DFT results

Compound	Space group	System	Functional	Result	observed
Ge2Ta4N3	P-6m2	-	r²SCAN	bulk modulus K 226 GPa	-
Ca9In10Ge12O48	F222	-	r²SCAN	mass per unit volume 5.27 g/cm^3; energy relative to competing phases 26 meV atom⁻¹; cohesive energy 5.11 eV/atom	-
Pt6Ag2Sn8H	P-1	no spin	r²SCAN	mean atomic volume 20.0 A^3/atom	-
Cu3Ga2IrO6	C2/m	(13-1) surface, on: cation	r²SCAN	CO adsorption energy at a metal or metalloid cation site -2.96 eV; H$_{2}$O adsorption energy at a metal or metalloid cation site -1.35 eV; relative energy of adsorption ΔE$_{ad}$(CO) − ΔE$_{ad}$(H$_{2}$O) at a surface metal or metalloid ion -1.61 eV	-
WRh intermetallic	#123	-	r²SCAN	bulk modulus K 318 GPa	-
YMo15C8	P1	-	r²SCAN	E$_{f}$ -0.12 eV/atom	-
Ba$_{8}$Mo$_{8}$O$_{33}$	#1	-	DD-r2SCANH with spin-orbit coupling	calculated bandgap energy 6.35 eV	-
CdMgSr$_{3}$As$_{2}$Se$_{2}$	#10	-	DD-RSH-CAM with spin-orbit coupling	calculated bandgap energy 2.15 eV	-
Ge3Se4	C2/m	(20-1) surface	r²SCAN	surface energy γ 0.12 J/m²	-
α-Sr2V2O7	P-1	(001) surface	r²SCAN	surface energy γ 0.48 J/m²	-
Cr2Ti2N5	C2/m	-	r²SCAN	E$_{f}$ -1.14 eV/atom	-
cadmium hydroxychloride	#166	-	r2SCAN+rVV10	mean atomic volume 15.4 A^3/atom	Cd(OH)Cl (P63mc): volume = 14.87 Å³/atom (diffraction)
Cs$_{2}$BeTi$_{3}$O$_{8}$ (cesium beryllium titanium oxide)	#4	(100) face	r²SCAN	surface energy γ 0.43 J/m²	-
L12 zirconium trialuminide	-	-	r²SCAN	bulk modulus K 111 GPa	-
YPaO4	I41/amd	-	r²SCAN	mass per unit volume 8.26 g/cm^3; energy relative to competing phases -156 meV atom⁻¹; cohesive energy 7.66 eV/atom	-
GaZnAsTe	#31	-	r2SCAN+rVV10	calculated smallest direct band-gap energy E$_{g}$,dir 1.09 eV	-
Sr$_{6}$GeAsN$_{2}$	#31	-	r²SCAN	mean atomic volume 26.7 A^3/atom	-
W$_{24}$N$_{47}$Cl	#5	-	r2SCANh	magnetic moment 0.00 μB/atom	-
BaLaAlSnO6	F-43m	-	HSE	mean atomic volume 12.4 A^3/atom	-
HfZrTiSi4SbSe	Amm2	(001) surface	r²SCAN	surface energy γ 0.17 J/m²	-
Ti$_{2}$PSe$_{2}$	#166	(0001) face	GGA-PBEsol	surface energy γ 0.08 J/m²	-
Ba$_{3}$Y$_{4}$O$_{9}$ (barium yttrium oxide)	#155	(01-12) face	r²SCAN	surface energy γ 0.91 J/m²	-
indium oxyhydroxide	#31	-	HSE	calculated bandgap energy 3.56 eV	optical gap = 3.7 eV (at an unstated temperature, by diffuse reflectance, on a powder)
Ra$_{7}$Ba$_{25}$O$_{32}$ (radium barium oxide)	#166	(21-31) face	r²SCAN	surface energy γ 0.57 J/m²	-
NbTaTe$_{2}$S$_{2}$	#164	(0001) face	optB86b-vdW	surface energy γ 0.22 J/m²	-
CuAlSi2As4	I-4	interstitial H	the study of a defect (r2SCAN, against HSE06's band edges)	ΔH$_{f}$ of the defect at E$_{F}$ = E$_{VBM}$ + E$_{g}$/2 in its most favorable growth limit 1.84 eV	-
zinc-blende magnesium telluride	-	(211) face	r2SCAN+rVV10	surface energy γ 0.63 J/m²	-
Hf$_{5}$TaC$_{6}$ (hafnium tantalum carbide)	#12	-	r²SCAN	mean atomic volume 12.2 A^3/atom	-
Fe$_{2}$Sr$_{3}$O$_{5}$F$_{2}$	#139	-	r2SCAN+U	bulk modulus K 118 GPa	-
In$_{10}$Cd$_{4}$CuAg$_{5}$Li$_{4}$S$_{24}$	#1	neutral vacancy on the Ag sublattice ($\mathrm{V_{Ag}}$)	r2SCAN+rVV10	vacancy-induced change in total magnetic moment 0.00 μ_B	-
Ti3O	Cmmm	-	r²SCAN	E$_{f}$ -1.53 eV/atom	-
ReIr4	I4/m	-	r²SCAN	E$_{f}$ -0.11 eV/atom	-